DFT results

crystal	symmetry	experiment	theory	remark	result
YGa2	I4_1/amd	-	r²SCAN	-	B_0 84 GPa
rock-salt thorium monocarbide	Fm-3m	bulk modulus 147 GPa (for a composition of about ThC₀.₉₅, at 300 K, by x-ray diffraction under pressure, on a powder)	r2SCAN+rVV10	-	B_0 141 GPa
mullite-type Bi2Al4O9(001) with a cubic ZnSe(100) overlayer, lattice match 3	-	-	r2SCAN+rVV10 with HSE06 band edges	-	VBO (ZnSe relative to Bi2Al4O9) 1.87 eV; CBO (ZnSe relative to Bi2Al4O9) 0.348 eV
HfPt on amorphous HfSiO4	-	-	r²SCAN	a learned potential made the glass; this method failed a lab check: effective work function on HfO₂	effective work function of the metal on the dielectric 4.12 eV
cubic Li2Se(110) with a cubic Mg3P2(110) overlayer	-	-	r2SCAN+rVV10	-	interfacial work of separation 1.39 J m-2; shortest distance across the interface 2.46 Å; interface dipole (ID) 0.403 eV
Eu/CdSe(0001) interface	-	-	r2SCAN with HSE06 band edges	this method failed a lab check: a barrier's change between two contacts on one III–V crystal; this method failed a lab check: a barrier's change between two nitrides or other such compounds on Si or Ge	barrier height Φ_Bn -0.469 eV; barrier height Φ_Bp 1.88 eV
SiH/BiOBr heterobilayer	-	-	r2SCAN+rVV10 with HSE06 band edges	-	CBO (SiH relative to BiOBr) 2.20 eV
Hf3CP	Cmcm	-	r²SCAN	-	magnetic moment 0.00 μ_B/atom